DFT results

## Al6 Cu1 Ni1 Pt2 in Cm, substitutional Zn on the Pt site (Zn$_{Pt}$) (next to 8 Al, 2 Cu and 1 Pt), substitution level 1/6
MS-PBEl results
remark: doubtful: it includes the strain energy of another functional's geometry
energy of substitution: 2.93 eV

## Ce1 In1 Pd2 in P6$_{3}$/mmc
PET-OMat-S (machine-learned potential) results
cell volume per atom: 21.4 Å3/atom
observed: volume = 21.32 Å³/atom (diffraction)

## Ag3 O1 in P$\bar{3}$1m, neutral vacancy on the Ag sublattice (V$_{Ag}$), 24-atom supercell, O-rich conditions
r²SCAN+D4 results
E$_{f}$: 1.28 eV

## Mn1 Ta1 in Pm$\bar{3}$m
r2SCAN meta-GGA results
cell volume per atom: 14.1 Å3/atom

## ordered SnMoS$_{3.5}$Te$_{0.5}$ in Cm, substitutional N on the S site (N$_{S}$) (site 4 of 5), substitution level 1/28
HSE06 hybrid DFT results
density of states N(E) averaged over approximately E$_{F}$ ± 0.4 eV: 0.189 states/eV per atom

## Sc2S3 in P-3m1, sheet, 1 layer
GW (G₀W₀@r²SCAN) results
calculated E$_{g}$^dir: 4.520 eV
observed: bulk Sc2S3 (Fddd): band gap = 2.78 eV

## Al1 I4 Na1 in I$\bar{4}$
DFT (PBEsol) results
polycrystalline shear modulus in the Voigt-Reuss-Hill approximation: 0.77 GPa
aggregate Young's modulus Y (VRH): 2.19 GPa
elastic stiffness constant C$_{11}$: 5.36 GPa
elastic stiffness constant C$_{12}$: 3.47 GPa
elastic stiffness constant C$_{13}$: 4.75 GPa

## Pd1 Rh2 Zn3 (101) in P4/mmm, 11.3 Å thick film
SOGGA results
density of states N(E) averaged over approximately E$_{F}$ ± 0.2 eV: 0.572 states/eV per atom

## Co1 Ge2 Hf1 (100) in P4/nmm, 11.3 Å thick film
HSE06 hybrid DFT results
vacuum work function: 4.30 eV

## Ag1 Co1 Cu1 (110) in C2/m, 10.1 Å thick film
HSE06 hybrid DFT results
vacuum work function: 3.84 eV

## Cs2 H4 Ni1 (100) in I4/mmm, 15.2 Å thick film
MS0 results
ionisation energy: 2.84 eV

## Hf3TaNb3C7 in Cm, neutral Hf vacancy (site 3 of 3), 42-atom cell, from the pure elements
r2SCAN meta-GGA results
E$_{f}$: 6.50 eV

## Ge6 Ir4 La1, (001)-cut slab, thickness ≈ 9 Å, indices referred to the ordered cell, Si substituted for the outermost Ge
r2SCAN meta-GGA results
density of states N(E) averaged over approximately E$_{F}$ ± 0.2 eV: 0.284 states/eV per atom

## Ge2HfTiO6 in R3m, neutral Ge vacancy (site 1 of 2), 40-atom cell
HSE06 hybrid DFT results
calculated largest energy gap near the Fermi level: 3.195 eV
calculated highest occupied to lowest unoccupied eigenvalue gap: 0.000 eV

## Fe4 Sn6 Y1 (001) in I$\bar{4}$2m, 9.4 Å thick film
MACE-MPA-0 (machine-learned potential) results
surface energy γ: 0.84 J/m2

## RuCd2C6N6 in P-31m
AM05 results
calculated largest energy gap near the Fermi level: 2.600 eV
calculated highest occupied to lowest unoccupied eigenvalue gap: 2.600 eV

## Bi2 Fe1 Hf1 O6 (010) in P2$_{1}$/c, 6.0 Å thick film
AM05 results
electron affinity: 3.43 eV

## Cd3 Pb1 S4 in Pm, substitutional As on the S site (As$_{S}$) (next to 3 Cd), substitution level 1/16
HISS results
remark: doubtful
calculated largest energy gap near the Fermi level: 0.950 eV

## La1 Rh1 Sb2 (101) in P4/nmm, 12.0 Å thick film
DFT-LDA results
density of states N(E) averaged over approximately E$_{F}$ ± 0.2 eV: 0.619 states/eV per atom

## LaGa6 in P4/nbm, Ge substituting for Ga (5-fold site), 1 in 24
HSE06 hybrid DFT results
density of states N(E) averaged over approximately E$_{F}$ ± 0.4 eV: 0.184 states/eV per atom

## Cu6 Mn1 Pt2 in C2/m
SevenNet-0 (machine-learned potential) results
remark: not the ground state
cell volume per atom: 13.0 Å3/atom

## Ir1 Mg1 Zn2 (100) in I4/mmm, 3.8 Å thick film
HSE06 hybrid DFT results
calculated band gap: 0.00 eV

## Pd5InSe in P4/mmm
DFT (PBEsol) results
density of states N(E) averaged over approximately E$_{F}$ ± 0.4 eV: 0.431 states/eV per atom

## La3Co2Sn7 in P2/m, neutral O interstitial, 24-atom cell, from the pure elements
r²SCAN+rVV10 results
remark: doubtful: it includes the strain energy of another functional's geometry
E$_{f}$: -3.79 eV